orthorhombic Re3B (Cmcm, no. 63), -0.5% [100] uniaxial strain
functional: PBEsol
V/N: 12.2 A^3/atom
experimental value: unstrained Re3B (Cmcm): volume = 12.21 Å³/atom (diffraction)

orthorhombic ZrHf3O8 (Immm, no. 71)
functional: PBEsol
calculated direct band gap: 3.735 eV

delafossite PtCoO2
functional: LDA+U
remark: doubtful
DOS within ~0.2 eV of EF: 0.123 states/eV per atom

hexagonal NbMoN2 (P-6m2, no. 187)
functional: PBE
density: 8.543 g/cm3
average nearest-neighbor distance: 2.201 Å
unit cell dimension a: 2.919 Å
c-axis length: 5.713 Å
average distance from the Nb site to its 6 nearest neighbors: 2.226 Å

Hf2TiS3Se3 (P3m1), -2.4% biaxial strain in the (0001) plane
functional: PET-OMAD-S+D3(BJ) (machine-learned potential)
V/N: 19.5 A^3/atom

tetragonal Ir2GeSi2 (I4/mmm, no. 139), +0.75% (001) biaxial strain
functional: PBEsol
V/N: 15.9 A^3/atom

monoclinic BaPbN2C2S2Cl2 (Pm, no. 6), -2.4% [010] uniaxial strain
functional: PBEsol
unit cell dimension a: 5.744 Å
lattice constant b: 4.318 Å
c-axis length: 8.717 Å
density: 4.139 g/cm3
average nearest-neighbor distance: 1.950 Å
minimum distance from S to its nearest neighbors: 1.621 Å

orthorhombic TaNb3N4 (Pmm2, no. 25)
functional: HSE06@PBE
calculated band gap: 0.95 eV

tetragonal Ba2FeTaO6 (P4/mmm, no. 123), -3% [110] uniaxial strain
functional: PBEsol
remark: not the ground state
DOS within ~0.2 eV of EF: 0.229 states/eV per atom
spin polarisation in the vicinity of the Fermi level: -51.49 %
largest atomic spin magnetic moment: 3.208 Bohr magnetons
strain energy Es: 9.500 meV atom⁻¹
σ (uniaxial, tension positive): -7.765 GPa

rhombohedral Zr2Fe2AsI (R3m, no. 160), 10 GPa
functional: MACE-MPA-0 (machine-learned potential)
V/N: 16.3 A^3/atom

tetragonal Sc4GaN5 (I4/m, no. 87)
functional: MACE-MPA-0 (machine-learned potential)
stiffness matrix element C44: 149.1 GPa
Poisson's ratio νH in the Hill approximation: 0.225
longitudinal wave speed cL in a polycrystal: 8.818 km/s
aggregate shear-wave velocity VS: 5.253 km/s
Debye temperature derived from elastic moduli: 775.6 K

monoclinic TiWO5 (Cc, no. 9)
functional: SevenNet-l3i5 (machine-learned potential)
V/N: 11.9 A^3/atom

FeNiN (P4/mmm), +0.5% biaxial strain in the (001) plane
functional: PBEsol
magnetization M: 0.76 μ_B/atom

orthorhombic Ir2Pt3PdSi3 (Amm2, no. 38), at the lattice parameters of Co2Pt3PdSi3
functional: r2SCAN
DOS within ~0.2 eV of EF: 0.448 states/eV per atom

orthorhombic Ag6ZnSi (Pmm2, no. 25)
functional: PET-OMat-S (machine-learned potential)
V/N: 17.1 A^3/atom

tetragonal GeSiO4 (P-421m, no. 113), +2% (001) biaxial strain
functional: PBEsol
relative change in the (001) interplanar spacing: -1.054 %

B2 ZrRu
functional: vdW-DF-cx
V/N: 17.0 A^3/atom
experimental value: volume = 17.21 Å³/atom (diffraction)

orthorhombic SnSiO4 (Cmmm, no. 65), +1.5% (001) biaxial strain
functional: PBEsol
lowest zone-center optical phonon frequency (negative if imaginary): 144.4 cm⁻¹
direction-averaged optical dielectric constant: 4.148

hexagonal FeRhGe (P-62m, no. 189)
functional: SevenNet-l3i5 (machine-learned potential)
lowest zone-center optical phonon frequency (negative if imaginary): 88.21 cm⁻¹

trigonal SnReSTe3 (P3m1, no. 156), 2 GPa
functional: rev-vdW-DF2
DOS within ~0.2 eV of EF: 0.589 states/eV per atom

cubic NaSrIn3P4 (P-43m, no. 215)
functional: MS2
remark: doubtful: it includes the strain energy of another functional's geometry
ΔHf: -0.32 eV/atom

rhombohedral Pb4SnSe5 (R-3m, no. 166), +1% (0001) biaxial strain
functional: GFN1-xTB (tight binding)
strain energy Es: 1.361 meV atom⁻¹
half-trace of the in-plane stress tensor (compression negative): 0.857 GPa

trigonal GeSi3 (P3m1, no. 156), under biaxial strain of +2.4% in the (0001) plane, other dimensions fixed
functional: GFN1-xTB (tight binding)
CBM effective mass: 0.32 m₀

rhombohedral InAlO3 (R-3c, no. 167)
functional: PBE
Debye temperature derived from elastic moduli: 525.5 K

trigonal Mg3CdZn2Se6 (P3m1, no. 156)
functional: PBEsol
ΔHf: -0.90 eV/atom

GeSe, 2D form
functional: PBE
calculated direct band gap: 1.136 eV

Cu6SeS5 (Cm)
functional: rSCAN
calculated band gap: 0.00 eV

rhombohedral AlIn3O6 (R3, no. 146)
functional: HSE03
calculated band gap: 2.90 eV

Ba2BiTaO6 (R-3), -1% biaxial strain in the (0001) plane
functional: HSE06@PBE
calculated band gap: 3.79 eV
experimental value: Ba2BiTaO6 (R-3): band gap = 3.2 eV (film, 40 nm, optical absorption)

monoclinic AuIn4 (C2/m, no. 12), +1% (100) biaxial strain
functional: PBE
calculated band gap: 0.00 eV

orthorhombic Mg2Hg2STe3 (Pmm2, no. 25)
functional: r2SCAN
ΔHf: -0.67 eV/atom

hexagonal diamond Si (P63/mmc), -2.25% biaxial strain in the (0001) plane
functional: PBEsol
unit cell dimension a: 3.740 Å
c-axis length: 6.383 Å
density: 2.413 g/cm3
average nearest-neighbor distance: 2.315 Å
minimum distance from Si to its nearest neighbors: 2.315 Å
longest Si–X distance (X = first-shell neighbor): 2.358 Å
experimental value: unstrained Si (diamond, Fd-3m): density = 2.3296 g/cm³ (298 K, X-ray density); unstrained Si (δ, hP4, P63/mmc): a = 3.8, c = 6.28 Å (metastable, decompressed from β-Si)